Simulation summary

Ga6InAlP2As6 (Cm, no. 8) / LDA / calculated density 5.017 g/cm^3 / mean nearest-neighbor separation 2.402 Å / cell parameter a 13.77 Å / b lattice parameter 7.934 Å / c-axis length 7.950 Å / β (conventional cell) 125.2 °
Ag2InAlSe4 (I-4), (100) surface, 15.0 Å film / PBE+D3(BJ) (remark: doubtful: it includes the strain energy of another functional's geometry) / specific surface energy 0.79 J m-2
ordered Sc0.6Al0.4N (C2/m, no. 12), (100) face, 13.9 Å thick / PET-MAD-S 1.6 (machine-learned potential) / specific surface energy 2.13 J m-2
CaF2, (111) film, about 9 Å thick, with Br for the outermost F / r2SCAN / mean nearest-neighbor separation 2.465 Å / distance between the outermost atomic planes 9.883 Å / nearest-neighbour distance from a substitution site to the rest of the slab 2.831 Å
ZnBeO2 (I-42d, no. 122), (110) face, 9.1 Å thick / RPBE+D3 / calculated min. direct gap 2.807 eV
ordered Mg0.5Zn0.5O (R-3m, no. 166), nitrogen on the oxygen site (NO), site fraction 1/14 / PBEsol / net spin magnetic moment per cell 1 Bohr magnetons / maximum local spin moment 0.370 Bohr magnetons
ZnCd2MgS4 (Cm, no. 8), (010) face, 8.0 Å thick / PBEsol / specific surface energy 0.42 J m-2
L10 NiPt (P4/mmm), (110) surface, 3.8 Å film / PBE / mean nearest-neighbor separation 2.550 Å / geometric slab thickness excluding atomic radii 1.878 Å / min. internuclear distance 2.550 Å
Cu3TaSe4 (P-43m) / PBEsol / calculated density 6.573 g/cm^3 / mean nearest-neighbor separation 2.428 Å / cell parameter a 5.579 Å / average distance between Se and its 4 nearest neighbours 2.430 Å; vs experiment: a = 5.664 Å (powder)
Zn2Cd3S4Te (Cm, no. 8), manganese on the zinc site (MnZn) (next to 1 S and 3 Te), site fraction 1/6 / PET-OMat-S (machine-learned potential) / substitution energy E_sub 0.66 eV
β-Ge3N4 (P63/m), neutral N vacancy (site 1 of 2), 28-atom cell / PBE (remark: doubtful) / net spin magnetic moment per cell 0.480 Bohr magnetons / maximum local spin moment 0.082 Bohr magnetons
CuAu-ordered GaAs0.5P0.5 / PBE (remark: doubtful) / average ε∞ 13.22 / orientationally averaged refractive index in the long-wavelength limit 3.635
Ca2AsH (P4/mmm, no. 123) / r2SCAN / calculated max. energy gap near EF 0.235 eV / calculated HOMO-LUMO energy gap ΔEHL 0.000 eV
t-ZrO2, (100) face, 16.3 Å thick / HSE06 / calculated min. direct gap 5.051 eV; vs experiment: ZrO2 (tetragonal, P42/nmc): smallest direct gap 5.87 eV (film, nanostructure, 5 nm layers in Al2O3 nanolaminate, Al2O3 absorption subtracted, optical transmission and reflection)
GaAl2In3N6 (Cm, no. 8), carbon on the nitrogen site (CN) (site 4 of 4), site fraction 1/24 / PBEsol / cell parameter a 5.745 Å / b lattice parameter 9.943 Å / c-axis length 5.829 Å / average of the 4 shortest interatomic distances from the doping site 2.069 Å / atomic volume change ΔΩ/Ω0 0.403 %
In4SbAs2P (P-42m, no. 111) / PBE / enthalpy of formation -0.20 eV atom⁻¹
hcp Au, (0001) face, 7.3 Å thick / LDA (remark: doubtful: it includes the strain energy of another functional's geometry) / specific surface energy 1.63 J m-2; vs experiment: Au (Fm-3m): mean surface energy 1.37 J/m² (in ultra high vacuum or helium)
LiMg2Pt (Fm-3m), neutral Mg vacancy, 32-atom cell / r²SCAN+rVV10 / density of electronic states g(E) within roughly 0.4 eV on either side of the Fermi level 0.333 states/eV per atom
Al2GaRu2Pt (Cmmm, no. 65), (100) face, 4.2 Å thick / r²SCAN+rVV10+SOC (remark: doubtful) / electronic DOS g(EF) 0.868 states/eV per atom
ordered In0.5Ga0.5Te (R-3m, no. 166), nickel on the indium site (NiIn), site fraction 1/7 / r2SCAN / density of electronic states g(E) within roughly 0.4 eV on either side of the Fermi level 0.298 states/eV per atom
tetragonal HfSrO3, (100) face, 8.7 Å thick / PBEsol / E_vac − E_CBM 2.02 eV
ordered Si0.5Ge0.25Sn0.25 (P3m1, no. 156), neutral missing tin atom (VSn), 36-atom supercell / PBEsol / density of electronic states g(E) within roughly 0.4 eV on either side of the Fermi level 0.198 states/eV per atom
AsPV2O8 (Amm2, no. 38) / HSEsol / maximum local spin moment 1.875 Bohr magnetons
NbP (I41md, no. 109), (110) face, 3.5 Å thick / r2SCAN / E_vac − EF 4.23 eV
Na3VO4 (I-42m), Zr substituting for V, 1 in 4 / r2SCAN / net spin magnetic moment per cell 1 Bohr magnetons / maximum local spin moment 0.195 Bohr magnetons
NiCoAs2 (P-3m1, no. 164), (11-20) face, 7.2 Å thick / PBE / E_vac − EF 4.96 eV
MgTe (P6422, no. 181), (10-10) face, 10.3 Å thick / r2SCAN / IP 5.86 eV
In4AlP4As (Cm), neutral As interstitial, 30-atom cell, from the pure elements / MACE-MPA-0 (machine-learned potential) / defect formation enthalpy ΔHf 1.68 eV
Ti2Nb3HfC6 (C2/m, no. 12) / PET-OMat-S (machine-learned potential) (remark: without LO-TO splitting) / ω_max(Γ) 710 cm^-1
cubic Ag2O (Pn-3m, no. 224), (111) face, 13.6 Å thick / HSE06+D3(BJ) / calculated min. direct gap 1.376 eV; vs experiment: bulk Ag2O (Pn-3m): band gap 1.35 eV (approximate)
PtTaSe4 (C2/c, no. 15) / PBE+D3(BJ) / cell parameter a 11.66 Å / b lattice parameter 7.026 Å / c-axis length 6.270 Å / calculated density 8.950 g/cm^3 / mean nearest-neighbor separation 2.511 Å / β (conventional cell) 92.24 °
GeBiSbTe4 (R3m, no. 160), sheet, 1 layer thick / HSE06 / calculated band gap Eg 0.63 eV; vs experiment: bulk GeBiSbTe4 (trigonal, R-3m): band gap 0.2 eV